DFT results

At the PBE+D3(BJ) level, WSTe (space group R3m) shows an a of 3.326 Å, a cell parameter along the c axis of 19.31 Å, a crystal density of 9.246 g cm⁻³, an avg. NN distance rNN of 2.523 Å and an average interlayer distance d of 6.438 Å.
According to optB88-vdW, the (010) surface of HfTiO4 (space group P21/m) (5.8 Å film) has a CBM depth below vacuum of 3.7 eV.
At the PBEsol level, a (100)-oriented TaWN2 surface (space group Imm2, orthorhombic) (t_film = 4.4 Å) shows a density of states within about 0.2 eV of the Fermi energy of 0.881 states/eV per atom.
At the r2SCAN+D4 level, In2Ga2Te2SeS (space group Cm, monoclinic) shows a CBM effective mass of 0.14 mₑ.
At the SevenNet-l3i5 (machine-learned potential) level, PdTaNbS6 (space group Cm, monoclinic) (remark: doubtful: it includes the strain energy of another functional's geometry) shows a heat of formation of -0.8 eV/atom.
According to PBEsol, a (10-10)-oriented HfZrC2 surface (space group R-3m, rhombohedral) (t_film = 4.7 Å) has a density of states within about 0.2 eV of the Fermi energy of 0.825 states/eV per atom.
According to PBEsol, Pt3Au (space group Pm-3m, cubic) has a crystal density of 21.05 g cm⁻³, an avg. NN distance rNN of 2.794 Å, an a of 3.952 Å, a mean separation ⟨d⟩ between platinum and its 12 closest neighbors of 2.794 Å and a mean separation ⟨d⟩ between gold and its 12 closest neighbors of 2.794 Å.
According to r2SCAN, neutral Va_{P} in Al3PAs2 (space group I-4m2, tetragonal) (calculated in a cell of 30 atoms) has a computed largest energy gap near the Fermi level of 1.194 eV and a computed E_LUMO − E_HOMO of 0.000 eV.
According to PBEsol, a (010)-oriented TlBS3 surface (space group P2_1/c, monoclinic) (t_film = 5.9 Å) has a VBM depth below vacuum of 4.8 eV.
According to BLYP, In4Se3S (space group Pm-3m) has an average volume per atom of 27 Å3/atom.
At the LDA level, a (110)-oriented rock-salt scandium monosulphide surface (t_film = 5.5 Å) shows a density of states within about 0.2 eV of the Fermi energy of 0.713 states/eV per atom.
At the PBEsol level, LiInAsCl (space group R3m, rhombohedral) shows an a of 4.219 Å, a cell parameter along the c axis of 20.11 Å, a crystal density of 3.730 g cm⁻³, an avg. NN distance rNN of 2.538 Å and a shortest nearest-neighbor distance of 2.511 Å.
At the LDA level, a (010)-oriented caesium triiodide surface (space group Pnma, orthorhombic) (t_film = 10.2 Å) shows a computed Eg^dir of 1.811 eV. In experiments on bulk CsI3 (Pnma), the band gap is 1.79 eV (single crystal).
According to MACE-MPA-0 (machine-learned potential), In2AlPAs2 (space group P3m1) has a shear modulus (VRH average) of 25.80 GPa, an E_VRH of 67.98 GPa, an elastic stiffness constant C11 of 105.6 GPa, an elastic stiffness constant C12 of 44.38 GPa, an elastic stiffness constant C13 of 35.80 GPa and an elastic stiffness constant C33 of 115.9 GPa.
At the AM05+U level, Na14Mn2O9 (space group P-3, trigonal) (remark: doubtful) shows a computed largest energy gap near the Fermi level of 0.803 eV.
At the rev-vdW-DF2 level, neutral Se_{i} in bismuth selenide iodide (space group Pnma, orthorhombic) (24-atom simulation cell, with respect to the elemental phases) (remark: doubtful: it includes the strain energy of another functional's geometry) shows a formation enthalpy of 1.3 eV.
According to PBEsol, rock-salt ZrC (space group Fm-3m) has an a of 4.669 Å, a crystal density of 6.739 g cm⁻³, an avg. NN distance rNN of 2.334 Å and a mean separation ⟨d⟩ between carbon and its 6 closest neighbors of 2.334 Å. Experiment gives it a = 4.685 Å and a density of 6.63 g/cm³ (298 K).
At the PBEsol level, VGaO3 (space group R32, rhombohedral) shows an average volume per atom of 10 Å3/atom.
According to PBE+D3(BJ), a two-dimensional crystal of β-gallium monoselenide (1 layer thick) has a computed Eg^dir of 2.141 eV. Experiment gives bulk GaSe (P63/mmc) a smallest direct gap of 1.97 eV (powder, diffuse reflectance).
According to PBE+D3(BJ), Sb substituting for Nb in NbMoS2Se2 (space group P-6m2) (1 in 4) (remark: doubtful) has a density of states within about 0.4 eV of the Fermi energy of 0.271 states/eV per atom.
According to revPBE, neutral Va_{Pb} (site 1 of 2) in Pb2HfZrO6 (space group R3m, rhombohedral) (calculated in a cell of 30 atoms) (remark: doubtful: the moment doesn't fit the electron count, so bands are partly filled on this k-mesh) has a computed largest energy gap near the Fermi level of 3.289 eV and a computed E_LUMO − E_HOMO of 0.000 eV.
According to PW91, HfGeSi4N8 (space group Pm, monoclinic) has a computed bandgap of 2.8 eV.
At the HSE06+D3(BJ) level, a (010)-oriented MgSnO2 surface (space group P2_1/m, monoclinic) (t_film = 3.5 Å) shows a computed bandgap of 2.8 eV.
According to PBE, a (100) film of Al2Cu (about 13 Å thick, with Ni for the outermost Cu) (remark: doubtful) has a density of states within about 0.2 eV of the Fermi energy of 0.425 states/eV per atom.
At the PBE level, a (110)-oriented TiNiCuZn surface (space group P4mm, tetragonal) (t_film = 8.6 Å) shows a surface energy per unit area of 1.3 J/m².
According to rSCAN, the (11-20) surface of Al5P2As3 (space group R3m) (4.0 Å film) has a CBM depth below vacuum of 3.7 eV.
According to r2SCAN, a (11-20)-oriented hexagonal molybdenum monophosphide surface (t_film = 9.6 Å) has an electron work function of 4.6 eV.
At the PET-OMat-S (machine-learned potential) level, Ni3RuSi8 (space group Pm-3m, cubic) shows a polycrystalline shear wave velocity of 2.894 km s⁻¹ and a Debye temperature from elastic constants of 405.7 K.
At the LDA level, Sn_{Ga} (site 2 of 2) in InGa2Al3N6 (space group P3m1, trigonal) (1/6 substitution) shows a computed largest energy gap near the Fermi level of 0.584 eV and a computed E_LUMO − E_HOMO of 0.000 eV.
At the PW91 level, a (001)-oriented silicon(IV) sulfide surface (space group Pa-3, cubic) (t_film = 11.4 Å) (remark: doubtful: it includes the strain energy of another functional's geometry) shows a surface energy per unit area of -1.5 J/m².
At the PBEsol level, CuAu-type NaBi shows an average volume per atom of 28 Å3/atom.
At the PBEsol level, a (101)-oriented Hf2Ge surface (space group I4/mcm, tetragonal) (t_film = 4.1 Å) shows an avg. NN distance rNN of 2.765 Å, a distance between the top and bottom atomic planes of the slab of 2.545 Å and a shortest nearest-neighbor distance of 2.753 Å.